DFT results

HISS+SOC predicts that the (0001) surface of SrAg2S2 (P-3m1) (13.8 Å film) has a valence band maximum below the vacuum level of 5.3 eV.
PBEsol gives the tetragonal Ti4TaRu3Al2 (110) surface (P4mm) (thickness t = 4.3 Å) a γ_surf of 2.2 J/m2.
HSE06 predicts that a neutral Al-site vacancy (site 2 of 3) in tetragonal Al5P2Sb3 (I-4m2) (calculated in a cell of 50 atoms) has a calculated largest gap near EF of 0.457 eV, a calculated E_gap (HOMO-LUMO) of 0.000 eV, a total spin moment per cell of 1 μB and a maximum local spin moment of 0.121 μB.
MS2 predicts that hexagonal Sc3Zn4SnSi (P-6) has a density of states within about 0.4 eV of the Fermi energy of 0.381 states/eV per atom.
r2SCAN predicts that the orthorhombic CsBeBr3 (010) surface (Cmc21) (thickness t = 7.1 Å) has a γ_surf of 0.1 J/m2.
r²SCAN+D3(BJ)-ATM gives Cl at the O position in rhombohedral ScCuOS (R-3m) (1-in-8 replacement) a total spin moment per cell of 1 μB and a maximum local spin moment of 0.133 μB.
AM05 predicts that Ta at the Cd position in tetragonal CdAs2 (I4122) (1-in-8 replacement) (remark: doubtful: the moment doesn't fit the electron count, so bands are partly filled on this k-mesh) has a total spin moment per cell of 1.149 μB and a maximum local spin moment of 0.678 μB.
PET-OMat-S (machine-learned potential) gives Zr4NiGe (I422) a bulk modulus B of 106 GPa.
HISS predicts that the rhombohedral BaLaNO (11-20) surface (R3m) (thickness t = 7.5 Å) has a calculated band gap of 1.9 eV.
HSE06 gives monoclinic RbKCuAs (P21/m) a calculated largest gap near EF of 1.736 eV and a calculated E_gap (HOMO-LUMO) of 1.736 eV.
SCAN+rVV10 predicts that the monoclinic Na2CrF4 (010) surface (P21/c) (thickness t = 14.0 Å) has a valence band maximum below the vacuum level of 2.8 eV.
r²SCAN+SOC gives the tetragonal Ta5Mo4Pt (110) surface (P4/mmm) (thickness t = 9.1 Å) a workfunction of 4.7 eV.
HSEsol predicts that the hexagonal Al3AsSb2 (10-10) surface (P63mc) (thickness t = 11.0 Å) has an E_vac − E_CBM of 3.9 eV.
LDA+SOC gives Ge at the Ga position in tetragonal InGa2AlAs4 (I-42m) (1-in-10 replacement) (remark: doubtful: it includes the strain energy of another functional's geometry) a substitutional energy of 1.3 eV.
r²SCAN+D3(BJ)-ATM predicts that Sr at the La position in orthorhombic LaLuO3 (Pnma) (1-in-8 replacement) has a substitutional energy of 3.6 eV.
PBEsol gives a neutral Bi self-interstitial in rhombohedral CsLiTlBi (R3m) (32-atom simulation cell, with respect to the elemental phases) an E_f of 0.8 eV.
r²SCAN+SOC predicts that a neutral H interstitial in Zr5TaSi4 (P4/m) (30-atom cell, from the pure elements) (remark: doubtful: it includes the strain energy of another functional's geometry) has an E_f of -0.9 eV.
r2SCAN gives tetragonal Fr2RbNbTe4 (I-42m) a heat of formation of -1.0 eV per atom.
PBEsol gives a (001) slab of MgZrN2 (~11 Å slab cut parallel to {11-20} of the hexagonal parent structure, with Cu occupying the outermost Mg sites) (remark: doubtful) a workfunction of 3.5 eV.
r²SCAN+SOC gives the tetragonal V8Ir (100) surface (I4/mmm) (thickness t = 4.4 Å) a density of states within about 0.2 eV of the Fermi energy of 1.744 states/eV per atom.
optB88-vdW predicts that InAlGaP2As (C2) has an average electron effective mass of 0.09 m0.
rMS-RPBEl predicts that monoclinic FeNiSe4 (C2/m) has a calculated band gap of 0.0 eV.
r2SCAN predicts that monoclinic Ru2GaB (C2/c) has a density of states within about 0.4 eV of the Fermi energy of 0.392 states/eV per atom.
PET-OMat-S (machine-learned potential) predicts that Pt at the Pd position (12-fold site) in hexagonal SrPd6Si4 (P-6m2) (1-in-18 replacement) has a substitutional energy of -0.2 eV.
PBEsol predicts that the orthorhombic ScPdCu (100) surface (Cmcm) (thickness t = 6.4 Å) has a γ_surf of 1.6 J/m2.
r²SCAN0 gives a neutral Se-on-Pb antisite (site 1 of 2) in MgPb4Se5 (C2/m) (30-atom cell) a calculated largest gap near EF of 1.574 eV and a calculated E_gap (HOMO-LUMO) of 1.574 eV.
r²SCAN+D4 predicts that the tetragonal Li2O (001) surface (P42/mnm) (thickness t = 18.4 Å) has a calculated band gap of 3.7 eV. In the lab, bulk Li2O (Fm-3m) shows a band gap of 8.0 eV.
r2SCAN predicts that tetragonal Nb2Rh3Zn (P4/mmm) has a heat of formation of -0.5 eV per atom.
BEEF-vdW predicts that Pd3Cu3Sn2 (Pmmm) has a calculated band gap of 0.0 eV.
r2SCAN predicts that a 2D sheet of monoclinic HfTiVSe6 (Cm) (1L) has a net magnetization of 0.1 μB per atom.
r2SCAN gives the tetragonal HfPdNi (110) surface (I4mm) (thickness t = 4.6 Å) a γ_surf of 1.7 J/m2.
HSE06 gives cubic AsSe (Fm-3m) a V/N of 21 A^3/atom. In experiments on AsSe (P21/c), the volume is 26.65 Å³/atom (diffraction).